DFT results

Task: estimate the HSE06 hybrid DFT result for Be2Sn2P3As (space group C2).
Answer: calculated smallest valence-to-conduction band gap at the same k-point 1.618 eV

Task: estimate the HSE06 hybrid DFT result for cubic La2InCu (space group No. 225).
Answer: enthalpy of formation -0.4 eV atom⁻¹

Task: estimate the r2SCAN meta-GGA result for cubic VPt3 (space group No. 221) (+2% uniaxial strain along [111]) (remark: doubtful).
Answer: net magnetic moment μ 0.3 μ_B/atom
Measurements on unstrained VPt3 (Pm-3m) find a saturation moment per atom of 0.025 μB (4.2 K, high-field magnetization to 150 kOe).

Q: What does DFT (PBEsol) give for trigonal Ti3AlC2N2 (space group No. 156)?
A: The C33 is 462.9 GPa, the C44 is 149.9 GPa and the polycrystalline Poisson's ratio ν (Hill average) is 0.328.

Task: estimate the DFT-LDA result for tetragonal ZrTiMnPd (space group No. 99).
Answer: DOS near E_F (about ±0.4 eV) 0.835 states/eV per atom

Task: estimate the r2SCAN meta-GGA result for BaSeBr (space group Immm) (remark: without LO-TO splitting).
Answer: top zone-centre optical mode 274 1/cm

Q: What does vdW-DF-cx give for tetragonal HfTiAu (space group No. 129)?
A: The DOS near E_F (about ±0.2 eV) is 0.440 states/eV per atom.

Task: estimate the DFT (PBEsol) result for orthorhombic Sr2C3 (space group No. 58).
Answer: low-frequency dielectric constant 11

Task: estimate the HSE06 hybrid DFT result for tetragonal Ru2Ge3 (space group No. 116) (at 12 GPa).
Answer: calculated band gap E_g 0.7 eV
In the lab, Ru2Ge3 (high-temperature, P-4c2) at ambient pressure shows a band gap of 0.34 eV (thermal gap).

Task: estimate the r2SCAN meta-GGA result for Ba2TlTaO6 (space group Fm-3m).
Answer: calculated smallest valence-to-conduction band gap at the same k-point 3.101 eV

Q: What does EV93 give for rhombohedral Zn3Al2S5Se (space group No. 146) (-1.5% biaxial strain in the (0001) plane)?
A: The relative permittivity ε_r (electronic contribution, averaged over directions) is 5.074, the isotropically averaged refractive index n(λ → ∞) is 2.252 and the refractive index difference n_e − n_o is 0.032.

Task: estimate the PET-OMAD-S (machine-learned potential) result for tetragonal NaAlSe2 (space group No. 122).
Answer: volume per atom 26 Å³/atom
Experiment gives NaAlSe2 (C2/c) a volume of 24.88 Å³/atom (diffraction).

Q: What does SevenNet-l3i5 (machine-learned potential) give for rhombohedral Hf2Nb5 (space group No. 166) (remark: doubtful: it relaxed to a cell whose proportions differ from the given one's by over 8%; without LO-TO splitting)?
A: The top zone-centre optical mode is 206 1/cm.

Q: What does rSCAN give for tetragonal K2CdSiSe4 (space group No. 121)?
A: The hole effective mass (harmonic mean over directions) is 1.271 m_0.

Task: estimate the PET-OMAD-S+D3(BJ) (machine-learned potential) result for cubic LiBeZrAu (space group No. 216).
Answer: volume per atom 14 Å³/atom

Q: What does MACE-MPA-0 (machine-learned potential) give for orthorhombic ordered Ta0.5Nb0.5Mo4 (space group No. 65) (-1% biaxial strain in the (001) plane) (remark: without LO-TO splitting)?
A: The top zone-centre optical mode is 254 1/cm.

Q: What does RS-DDH give for tetragonal MgZn2O3 (space group No. 119) (+2% biaxial strain in the (001) plane)?
A: The calculated band gap E_g is 3.7 eV.
When MgZn2O3 (alloy, P63mc) is measured, the band gap is 3.99 eV (film, optical transmission).

Task: estimate the BLYP result for WC-type hafnium monosulfide (-1.2% biaxial strain in the (11-20) plane).
Answer: DOS near E_F (about ±0.2 eV) 0.077 states/eV per atom, strain energy per atom 3.989 meV atom⁻¹ and average in-plane normal stress (+ tensile, − compressive) -3.018 GPa

Task: estimate the v2-sregTM result for TmBi2O4Br (space group P4/mmm) (+0.75% biaxial strain in the (001) plane).
Answer: net magnetic moment μ 0.2 μ_B/atom

Q: What does r2SCAN meta-GGA give for tetragonal Ca2RuZnO6 (space group No. 87) (on the lattice of Sr2RuZnO6) (remark: without LO-TO splitting)?
A: The top zone-centre optical mode is 700 1/cm.

Q: What does DSH give for IF3 (space group Cmc21) (at 1 GPa)?
A: The calculated band gap E_g is 4.6 eV.

Task: estimate the DFT (PBEsol) result for orthorhombic CdHg2ZnSTe3 (space group No. 38).
Answer: bulk modulus 45 GPa

Q: What does DFT (PBEsol) give for Sc2InN3 (space group P-3m1) (at 4 GPa)?
A: The calculated band gap E_g is 1.0 eV.

Q: What does DFT (PBEsol) give for tetragonal CaBeF4 (calcium fluoroberyllate) (space group No. 88)?
A: The calculated band gap E_g is 8.0 eV.

Task: estimate the LDA (VWN) result for monoclinic Ge7C (space group No. 6).
Answer: DOS near E_F (about ±0.2 eV) 0.105 states/eV per atom

Q: What does DFT (PBEsol) give for tetragonal Au2Cu2SnSb (space group No. 107) (+2% biaxial strain in the (001) plane, other dimensions held)?
A: The DOS near E_F (about ±0.2 eV) is 0.312 states/eV per atom and the average in-plane normal stress (+ tensile, − compressive) is 3.762 GPa.

Q: What does DFT (PBEsol) give for orthorhombic Cd2ZrO4 (space group No. 55)?
A: The calculated band gap E_g is 1.5 eV.

Task: estimate the PET-MAD-S 1.6 (machine-learned potential) result for trigonal CsK2At3 (space group No. 164).
Answer: volume per atom 54 Å³/atom

Q: What does DFT (PBEsol) give for monoclinic BeCd3SeTe3 (space group No. 8)?
A: The aggregate shear-wave velocity V_S is 1.709 km/s and the θ_D^el is 185.3 K.

Task: estimate the HSE06 hybrid DFT result for monoclinic SrPbCdO2Br2 (space group No. 8) (on the lattice of BaPbCdO2Br2).
Answer: mean NN distance 2.454 Å and mean bond length between the Sr site and its 3 nearest neighbours 2.464 Å

Task: estimate the HSE06 hybrid DFT result for monoclinic NiPtAg2O4 (space group No. 10) (+3% uniaxial strain along [010]).
Answer: calculated smallest valence-to-conduction band gap at the same k-point 2.183 eV, strain energy per atom 8.581 meV atom⁻¹ and σ_uniaxial (tensile > 0) 7.143 GPa

Q: What does DFT (PBEsol) give for Cd2MgSeTe2 (space group P3m1)?
A: The m_e* is 0.08 m_0.